Calculated properties

HSE06 gives a neutral S vacancy (site 3 of 4) in MgZn7S4Se4 [P3m1] (48-atom cell) a calculated widest DOS gap near the Fermi level E_F of 2.399 eV and a calculated gap between the highest occupied and lowest unoccupied levels of 2.399 eV.
LDA gives a substitutional Sb impurity at the Te site (SbTe) (3-fold site) in orthorhombic AgYBaTe3 [Cmcm, No. 63] (1 in 18) a calculated widest DOS gap near the Fermi level E_F of 0.552 eV and a calculated gap between the highest occupied and lowest unoccupied levels of 0.000 eV.
HSE06 predicts that a substitutional Cl impurity at the Se site (ClSe) in tetragonal AgScSe2 [P-421m, No. 113] (1 in 16) has a calculated widest DOS gap near the Fermi level E_F of 1.075 eV, a calculated gap between the highest occupied and lowest unoccupied levels of 0.141 eV, a total spin moment m_s of the cell of 0.999 Bohr magnetons and a largest local magnetic moment (spin contribution) of 0.277 Bohr magnetons.
r²SCAN predicts that a substitutional P impurity at the N site (PN) (site 3 of 3) in trigonal AlIn2Sc3N6 [P-3m1, No. 164] (1 in 18) has a calculated widest DOS gap near the Fermi level E_F of 1.342 eV and a calculated gap between the highest occupied and lowest unoccupied levels of 1.342 eV.
PBEsol predicts that monoclinic Zn5Cd3S5Se3 [Cm, No. 8] has a calculated widest DOS gap near the Fermi level E_F of 1.133 eV and a calculated gap between the highest occupied and lowest unoccupied levels of 1.133 eV.
HSE06 predicts that rhombohedral Zn2ScSbO6 [R3, No. 146] has a calculated widest DOS gap near the Fermi level E_F of 4.520 eV and a calculated gap between the highest occupied and lowest unoccupied levels of 4.520 eV.
DD-r2SCANH predicts that Sn substituting for Si in C40 CrSi2 [P6222] (1 in 18) has a calculated widest DOS gap near the Fermi level E_F of 0.710 eV and a calculated gap between the highest occupied and lowest unoccupied levels of 0.710 eV. When undoped CrSi2 (P6222) is measured, the band gap is 0.35 eV.
r2SCAN+SOC predicts that antifluorite Mg2Ge has a calculated widest DOS gap near the Fermi level E_F of 0.377 eV and a calculated gap between the highest occupied and lowest unoccupied levels of 0.377 eV. In the lab, Mg2Ge (Fm-3m) shows a band gap of 0.54 eV (polycrystal).
ωB97X gives Cs2AgFeCl6 [Fm-3m] (remark: not the ground state) a calculated widest DOS gap near the Fermi level E_F of 6.522 eV, a calculated gap between the highest occupied and lowest unoccupied levels of 6.522 eV and a largest local magnetic moment (spin contribution) of 4.068 Bohr magnetons. As measured, it has a band gap of 1.55 eV and an ordered moment of 3.5 μB (for Fe, 1.5 K, neutron powder diffraction).
optB86b-vdW gives orthorhombic PbN2S2 [P212121, No. 19] a calculated widest DOS gap near the Fermi level E_F of 1.071 eV and a calculated gap between the highest occupied and lowest unoccupied levels of 1.071 eV.
HSE06 gives a substitutional N impurity at the P site (NP) (site 3 of 3) in triclinic AlIn5P3As3 [P1, No. 1] (1 in 6) a calculated widest DOS gap near the Fermi level E_F of 0.487 eV and a calculated gap between the highest occupied and lowest unoccupied levels of 0.487 eV.
r²SCAN predicts that a sheet of GaSe2 has a calculated widest DOS gap near the Fermi level E_F of 1.030 eV and a calculated gap between the highest occupied and lowest unoccupied levels of 1.030 eV.
optB88-vdW gives rhombohedral InBiO3 [R3c, No. 161] a calculated widest DOS gap near the Fermi level E_F of 3.136 eV and a calculated gap between the highest occupied and lowest unoccupied levels of 3.136 eV.
PBEsol gives rhombohedral Ti2MgCaO6 [R3, No. 146] a calculated widest DOS gap near the Fermi level E_F of 3.577 eV and a calculated gap between the highest occupied and lowest unoccupied levels of 3.577 eV.
r2SCAN0 gives Hf2Zr2SnSe10 [P-3m1] a calculated widest DOS gap near the Fermi level E_F of 1.919 eV and a calculated gap between the highest occupied and lowest unoccupied levels of 1.919 eV.
DD-RSH-CAM+SOC predicts that orthorhombic TaYN2O [Pmc21, No. 26] has a calculated widest DOS gap near the Fermi level E_F of 2.626 eV and a calculated gap between the highest occupied and lowest unoccupied levels of 2.626 eV. In the lab, TaYN2O (alloy, Pnma) shows a band gap of 2.1 eV (diffuse reflectance).
HSE06 predicts that Pb substituting for Si in Si [Ia-3] (1 in 64) (remark: doubtful) has a calculated widest DOS gap near the Fermi level E_F of 0.222 eV and a calculated gap between the highest occupied and lowest unoccupied levels of 0.222 eV. In the lab, undoped Si (BC8, Ia-3) shows a band gap of 0.03 eV (direct).
HSE06 gives Si substituting for As (site 2 of 2) in a sheet of As2O3 (1 in 8) a calculated widest DOS gap near the Fermi level E_F of 2.992 eV, a calculated gap between the highest occupied and lowest unoccupied levels of 2.992 eV, a total spin moment m_s of the cell of 1 Bohr magnetons and a largest local magnetic moment (spin contribution) of 0.135 Bohr magnetons.
HSE06 predicts that a neutral native O interstitial (O_i) in rhombohedral AlScLa2O6 [R3, No. 146] (30-atom cell) has a calculated widest DOS gap near the Fermi level E_F of 5.541 eV and a calculated gap between the highest occupied and lowest unoccupied levels of 5.541 eV.
DD-RSH-CAM predicts that N substituting for O (site 1 of 3) in MgO [Ibam] (1 in 24) (remark: doubtful) has a calculated widest DOS gap near the Fermi level E_F of 5.330 eV. When undoped MgO (Fm-3m) is measured, the band gap is 7.7 eV (direct, optical).
HSE06 predicts that a substitutional Pb impurity at the Nb site (PbNb) in rhombohedral perovskite NbKO3 (1 in 7) has a calculated widest DOS gap near the Fermi level E_F of 3.563 eV, a calculated gap between the highest occupied and lowest unoccupied levels of 0.000 eV, a total spin moment m_s of the cell of 0.999 Bohr magnetons and a largest local magnetic moment (spin contribution) of 0.097 Bohr magnetons.
HSE06 gives a substitutional Pb impurity at the Zr site (PbZr) in baddeleyite (ZrO2) (1 in 8) a calculated widest DOS gap near the Fermi level E_F of 3.748 eV and a calculated gap between the highest occupied and lowest unoccupied levels of 3.748 eV. When undoped ZrO2 (monoclinic, P21/c) is measured, the band gap is 5.83 eV (direct).
HSE06 predicts that a substitutional Mn impurity at the Cu site (MnCu) in stannite-type CdCu2SiTe4 (1 in 8) (remark: doubtful: the moment doesn't fit the electron count, so bands are partly filled on this k-mesh) has a calculated widest DOS gap near the Fermi level E_F of 1.093 eV, a calculated gap between the highest occupied and lowest unoccupied levels of 0.000 eV, a total spin moment m_s of the cell of 4.75 Bohr magnetons and a largest local magnetic moment (spin contribution) of 4.403 Bohr magnetons.
r2SCAN+D4 gives neutral Li on the Na site (LiNa) in monoclinic LiNaH2S2 [C2, No. 5] (24-atom cell) a calculated widest DOS gap near the Fermi level E_F of 3.902 eV and a calculated gap between the highest occupied and lowest unoccupied levels of 3.902 eV.
HSE06 gives a substitutional Be impurity at the Al site (BeAl) (next to 4 As) in orthorhombic Al3As2Sb [Pmn21, No. 31] (1 in 12) a calculated widest DOS gap near the Fermi level E_F of 1.128 eV and a calculated gap between the highest occupied and lowest unoccupied levels of 0.000 eV.
HSE06 gives a neutral Al vacancy (site 1 of 3) in GaAl3B2P6 [C2] (36-atom cell) a calculated widest DOS gap near the Fermi level E_F of 0.491 eV and a calculated gap between the highest occupied and lowest unoccupied levels of 0.000 eV.
r2SCAN+D3(BJ)-ATM predicts that a neutral Zn vacancy defect (VZn) in tetragonal ZnCd2Mg2Te5 [I-4m2, No. 119] (50-atom cell) (remark: doubtful: the moment doesn't fit the electron count, so bands are partly filled on this k-mesh) has a calculated widest DOS gap near the Fermi level E_F of 1.762 eV and a calculated gap between the highest occupied and lowest unoccupied levels of 0.000 eV.
TASK gives a substitutional O impurity at the Cl site (OCl) in hexagonal Hg3AsS4Cl [P63mc, No. 186] (1 in 4) (remark: doubtful) a calculated widest DOS gap near the Fermi level E_F of 0.975 eV. As measured, undoped Hg3AsS4Cl (P63mc) has a band gap of 2.41 eV (optical absorption).
HSE06 predicts that a substitutional Sn impurity at the Sb site (SnSb) (site 1 of 4) in rhombohedral Al8PAs3Sb4 [R3m, No. 160] (8.33% Sn) (remark: doubtful) has a calculated widest DOS gap near the Fermi level E_F of 0.741 eV, a total spin moment m_s of the cell of 0.000 Bohr magnetons and a largest local magnetic moment (spin contribution) of 0.000 Bohr magnetons.
r2SCAN50 gives monoclinic Ti3SiO8 [Pm, No. 6] a calculated widest DOS gap near the Fermi level E_F of 7.853 eV and a calculated gap between the highest occupied and lowest unoccupied levels of 7.853 eV.
HSE06 gives Sr substituting for Ti in anatase TiO2 [I41/amd] (1 in 10) (remark: doubtful: the cell's symmetry or starting geometry may have kept it from a lower structure) a calculated widest DOS gap near the Fermi level E_F of 3.695 eV and a calculated gap between the highest occupied and lowest unoccupied levels of 3.695 eV. When undoped TiO2 (anatase, I41/amd) is measured, the band gap is 3.3 eV (approximate value).
HSE06 predicts that GaAl4N2P3 [I-4m2] has a calculated widest DOS gap near the Fermi level E_F of 0.571 eV and a calculated gap between the highest occupied and lowest unoccupied levels of 0.571 eV.